Computed values

## LuNaO₂(001) surface (No. 141), 10.1 Å slab
HSE06@PBE results
VBM depth below vacuum: 5.77 eV

## Ga₈Te₃SeS₄, sheet
DFT-r2SCAN results
remark: doubtful
VBM depth below vacuum: 5.89 eV

## CdCaBr₄ (No. 10), sheet, 3-layer stack
PBE+D3 results
VBM depth below vacuum: 7.35 eV

## CuPt-ordered Ga2PAs (R3m), (11-20) surface, 3.9 Å film
DFT-PBEsol results
VBM depth below vacuum: 5.39 eV

## t-ZrO₂(100) surface, 7.2 Å slab
DFT-r2SCAN results
VBM depth below vacuum: 6.16 eV

## HgZnTe2 (R3m), (11-20) surface, 6.7 Å film
DFT (LDA) results
VBM depth below vacuum: 5.18 eV

## In₃P₂As(112̄0) surface (No. 156), 8.5 Å slab
DFT (LDA) results
VBM depth below vacuum: 5.26 eV

## ordered Sn₀.₅Si₀.₅O₂(100) surface (No. 113), 4.5 Å slab
DFT-PBE results
VBM depth below vacuum: 7.92 eV

## AlCl3, neutral Al vacancy in a sheet, 32-atom cell
HSE06@PBE results
VBM depth below vacuum: 8.40 eV

## HfSe (P-6m2), (11-20) surface, 7.0 Å film
DFT-PBEsol results
VBM depth below vacuum: 3.72 eV

## hexagonal ZnTe(112̄0) surface (No. 186), 6.5 Å slab
DFT-PBEsol results
VBM depth below vacuum: 5.52 eV
measured: ZnTe (F-43m): ionisation energy = 5.79 eV

## CuAgAs₂S₂(100) surface (No. 31), 3.9 Å slab
DFT-PBE results
VBM depth below vacuum: 5.11 eV

## InBi₂SbTe₆ (No. 8), sheet, 1L
DFT-HSE06 results
remark: doubtful
VBM depth below vacuum: 5.40 eV

## AlSc₂N₃(100) surface (No. 36), 10.6 Å slab
DFT-PBE results
VBM depth below vacuum: 2.32 eV

## GaInSeTe (No. 160), sheet, 1L
HSE06@PBE results
remark: doubtful
VBM depth below vacuum: 5.51 eV

## ordered Cd₀.₂Zn₀.₈Te(100) surface (No. 119), 8.9 Å slab
DFT-HSE06 results
VBM depth below vacuum: 5.74 eV

## SnO₂(0001) surface (No. 154), 10.4 Å slab
DFT-PBEsol results
VBM depth below vacuum: 7.35 eV
measured: SnO2 (P42/mnm): ionisation energy = 8.6 eV

## SnGe2SeTe2 (P3m1), (11-20) surface, 4.2 Å film
DFT-PBEsol results
VBM depth below vacuum: 4.62 eV

## ordered Mg₀.₅Zn₀.₅Te(112̄0) surface (No. 156), 11.0 Å slab
HSE06@PBE results
VBM depth below vacuum: 5.99 eV

## PbSe, sheet
DFT-PBE results
VBM depth below vacuum: 4.51 eV

## rock-salt ScN(110) surface, 9.6 Å slab
DFT-PBEsol results
VBM depth below vacuum: 3.01 eV

## Al₃P₂As(010) surface (No. 44), 17.6 Å slab
DFT-PBEsol results
VBM depth below vacuum: 5.49 eV

## In3AlP4 (P3m1), (11-20) surface, 10.2 Å film
HSE06@PBE results
VBM depth below vacuum: 5.78 eV

## baddeleyite TiO₂(001) surface, 4.9 Å slab
DFT-PBEsol results
remark: doubtful: the cells may differ in a second way, such as a distortion that only some of them made, so their differences needn't come from the stated change
VBM depth below vacuum: 7.49 eV
measured: TiO2 (P42/mnm): ionisation energy = 7.36 eV (single crystal, (001) face, photoelectron spectroscopy)

## Cd₂AsBr(112̄0) surface (No. 156), 6.2 Å slab
DFT-PBEsol results
VBM depth below vacuum: 5.09 eV

## Ga2Al3As4Sb (R3m), (11-20) surface, 4.1 Å film
PBE+D4 results
VBM depth below vacuum: 5.41 eV

## In₂Cu₃ScO₆(010) surface (No. 12), 4.9 Å slab
DFT (LDA) results
VBM depth below vacuum: 4.97 eV

## InGaSbBi(112̄0) surface (No. 160), 9.1 Å slab
PBE+D3(BJ) results
VBM depth below vacuum: 4.33 eV

## HfSiO4 (I41/amd), (110) surface, 9.3 Å film
DFT-PBEsol results
VBM depth below vacuum: 7.91 eV

## thortveitite-type In₂Ge₂O₇(110) surface (No. 12), 16.0 Å slab
DFT-PBEsol results
VBM depth below vacuum: 7.41 eV

## Ga₂In₂P₃As(112̄0) surface (No. 160), 4.1 Å slab
PBE+D3 results
VBM depth below vacuum: 5.56 eV

## Gd₂O₃, (0001) film, ~12 Å thick, outermost O replaced by S
DFT-PBEsol results
VBM depth below vacuum: 7.26 eV